Computed values

| Crystal | Space group | Case | Method | Result | lab value |
|---|---|---|---|---|---|
| trigonal Ag2CuSn | No. 156 | under 2.5 GPa pressure | r2SCAN+rVV10 | DOS near E_F (about ±0.2 eV) 0.331 states/eV per atom | - |
| Ag2Cu3InSn2 | Pm | +2% uniaxial strain along [010] | PBEsol | DOS near E_F (about ±0.2 eV) 0.316 states/eV per atom | - |
| orthorhombic CuMnAs | No. 25 | - | PBE | DOS near E_F (about ±0.2 eV) 0.630 states/eV per atom; spin polarisation in the vicinity of the Fermi level 11.08 %; largest local magnetic moment (spin contribution) 3.129 μB | CuMnAs (Pnma): ordered moment = 4.3 μB (for Mn, give or take 0.2, at 6 K, by neutron diffraction, on a single crystal of Cu₀.₉₈Mn₀.₉₆As) |
| hexagonal NbMoN2 | No. 194 | - | PBE | DOS near E_F (about ±0.2 eV) 0.312 states/eV per atom | - |
| trigonal LaBi2TiO6 | No. 156 | - | r2SCAN+rVV10 | DOS near E_F (about ±0.2 eV) 0.298 states/eV per atom; spin polarisation in the vicinity of the Fermi level 93.81 %; largest local magnetic moment (spin contribution) 0.888 μB | - |
| orthorhombic HfGe2 | No. 63 | - | r2SCAN | DOS near E_F (about ±0.2 eV) 0.263 states/eV per atom | - |
| L12 Fe3Al | - | - | vdW-DF | DOS near E_F (about ±0.2 eV) 0.473 states/eV per atom; ⟨v_F⟩ 2.965 10⁵ m/s; spin polarisation in the vicinity of the Fermi level -56.46 %; largest local magnetic moment (spin contribution) 2.396 μB | Fe3Al (phase not stated): ordered moment = 2.18 μB (for Fe, 0 K, site D) |
| orthorhombic LuYIn4Ga2 | No. 25 | +2% equibiaxial strain in (001) | PBE | DOS near E_F (about ±0.2 eV) 0.414 states/eV per atom | - |